Computed values

Formula  Symmetry  System  expt.  Theory  Remark  Result
MnGeO3  Pbca  -  Debye temperature 230 K (orthopyroxene (enstatite type), calorimetric, from heat capacity between 15.6 and 29 K); MnGeO3 (ilmenite structure, R-3): longitudinal speed of sound 6.96 km/s (polycrystal), transverse speed of sound 3.61 km/s (polycrystal)  RPBE  -  speed of sound for longitudinal waves 4.31 km s⁻¹; shear-wave speed 2.59 km s⁻¹; TD 358 K
NiO  Fm-3m  -  bulk modulus 195 GPa (bunsenite, adiabatic, compression data refitted with Birch-Murnaghan equation)  vdW-DF2  -  compression modulus 165 GPa
Ti3AlC2 MAX phase  -  -  longitudinal speed of sound 8.88 km/s (polycrystal, ultrasonic pulse-echo), transverse speed of sound 5.44 km/s (polycrystal, ultrasonic pulse-echo), Debye temperature 758 K (polycrystal, from elastic constants, ultrasonic pulse-echo)  r2SCAN+D4  -  speed of sound for longitudinal waves 9.15 km s⁻¹; shear-wave speed 5.73 km s⁻¹; TD 808 K
hexagonal FeGe  -  -  -  PET-OMat (a learned potential that was trained on PBE), at its own relaxed structure and not DFT's  -  formation energy -0.1 eV atom⁻¹
scheelite-type LiGdF4  -  -  -  PBE0  in its own antiferromagnetic order  magnetic moment per atom 0.0 Bohr magnetons per atom
tetragonal zircon BiVO4  -  -  -  revPBE+D3  -  polycrystalline shear modulus G 34.1 GPa; polycrystalline Young's modulus E 93.3 GPa; effective isotropic Poisson ratio 0.367; elastic stiffness c11 200 GPa; elastic stiffness c12 39.3 GPa; elastic stiffness c13 83.6 GPa
Ga2Sn2S5  Pna21  -  Ga2Sn2S5 (orthorhombic): band gap 2.02 eV  HSE06+D3  -  computed band gap Eg 2.1 eV
B4C  Cm  -  B4C (R-3m): shear modulus 186.5 GPa (298 K, average of two sources), Young's modulus 450 GPa (technical ceramic), Poisson's ratio 0.18 (typical polycrystalline ceramic, density 2.52 g/cm3)  SCAN  -  polycrystalline shear modulus G 216 GPa; polycrystalline Young's modulus E 503 GPa; effective isotropic Poisson ratio 0.164
RbAuCl4  C2/c  on the r2SCAN+rVV10 structure  optical gap 2.37 eV (layered ABX4 type, monoclinic, powder absorption spectroscopy)  G0W0 and the Bethe-Salpeter equation, for the lowest exciton, which may be dark or indirect  -  computed opt. band gap 2.42 eV
Ni2TaAl  Fm-3m  -  a = 5.949 Å (Cu2MnAl type)  BEEF-vdW  -  unit-cell edge length a 6.002 angstrom
alpha-MoSi2  I4/mmm  -  volume 13.42 Å³/atom (diffraction)  rVV10  -  cell volume per atom 14 Å^3/atom
KPb2Cl5  P21/c  -  -  HSE06  it relaxed far from the starting structure  unit-cell edge length a 8.889 angstrom; b-axis length 8.099 angstrom; c-axis length 12.657 angstrom; interaxial angle β 90.21 degrees
skutterudite IrAs3  -  -  -  r2SCAN  -  polycrystalline shear modulus G 97.3 GPa; polycrystalline Young's modulus E 238 GPa; effective isotropic Poisson ratio 0.224; elastic stiffness c11 285 GPa; elastic stiffness c12 72.8 GPa; elastic stiffness c13 72.8 GPa
FeGe(OH)6  P1  -  -  r2SCAN+rVV10  in the model cell's axes, which needn't be the real crystal's  elastic stiffness c11 174 GPa; elastic stiffness c12 42.7 GPa; elastic stiffness c13 46.5 GPa; elastic stiffness c33 190 GPa; elastic stiffness c44 39.5 GPa; elastic stiffness c66 42.9 GPa
α-BiNbO4  -  -  optical gap 3.08 eV (at an unstated temperature, by diffuse reflectance, on a polycrystal)  PBE0  -  computed band gap Eg 5.2 eV
Nb2AlC MAX phase  P63/mmc  -  a = 3.107, c = 13.888 Å (polycrystal, aluminium-poor samples)  PBE+D3  -  unit-cell edge length a 3.084 angstrom; c-axis length 13.811 angstrom
Sr(NO3)2  Pa-3  on the r2SCAN structure  refractive index 1.5665 (cubic, at 589 nm)  r2SCAN with independent particles and G0W0's gap, at 589 nm  -  n 1.57; birefringence δ 0.000
spinel Sn3N4  -  on the r2SCAN structure  band gap 1.55 eV (γ, spinel)  G₀W₀@r2SCAN  -  computed Eg (direct) 1.58 eV
Rb3Sb2Br9  P-3m1  on the r2SCAN+rVV10 structure  optical gap 2.48 eV  G₀W₀@HSE06  -  computed Eg (direct) 3.31 eV
GaCl3  C2/m  -  volume 29.31 Å³/atom (diffraction)  revPBE+D3  -  cell volume per atom 29 Å^3/atom
Cu3N  Pm-3m  -  volume 13.87 Å³/atom (diffraction)  LDA  -  cell volume per atom 13 Å^3/atom
zinc-blende AlAs  F-43m  -  refractive index 3.3 (zincblende, about 540-590 nm where possible)  r2SCANh  of the electrons alone, at long wavelengths  n 2.81; birefringence δ 0.000
Na2MnGe2Se6  I4/mcm  on the r2SCAN+rVV10 structure  optical gap 1.93 eV (an indirect gap, at an unstated temperature, by UV-vis-NIR spectroscopy)  r2SCAN0  -  computed band gap Eg 3.2 eV
monoclinic CaSi2O5  -  -  CaSi2O5 (P-1): formation enthalpy -3.217 eV per atom (by high-temperature oxide melt calorimetry)  PBEsol  -  formation energy -3.0 eV atom⁻¹
chalcopyrite CuGaS2  -  -  volume 18.75 Å³/atom (diffraction)  HSE06+D3  -  cell volume per atom 18 Å^3/atom
Ca2AlNbO6  P21/c  -  -  LDA  -  formation energy -3.4 eV atom⁻¹
SnF4  I4/mmm  -  volume 13.01 Å³/atom (diffraction)  r2SCAN+D3  -  cell volume per atom 13 Å^3/atom
LiYF4  I41/a  -  a = 5.175, c = 10.74 Å (scheelite type)  PBEsol  -  unit-cell edge length a 5.162 angstrom; c-axis length 10.668 angstrom
Zn2Te3O8  C2/c  -  static permittivity 16.2 (polycrystal, microwave measurement)  r2SCANh  -  static dielectric constant ε0 16
Mg2GeSe4  Pnma  -  -  PBE+D3  -  formation energy -0.8 eV atom⁻¹
orthorhombic perovskite TbFeO3  -  -  a = 5.598, b = 7.642, c = 5.329 Å (powder XRD, on the paper's own axes)  BLYP  -  unit-cell edge length a 5.731 angstrom; b-axis length 7.746 angstrom; c-axis length 5.369 angstrom
LiLuF4  I41/a  -  -  HSE06+D3  -  cell volume per atom 11 Å^3/atom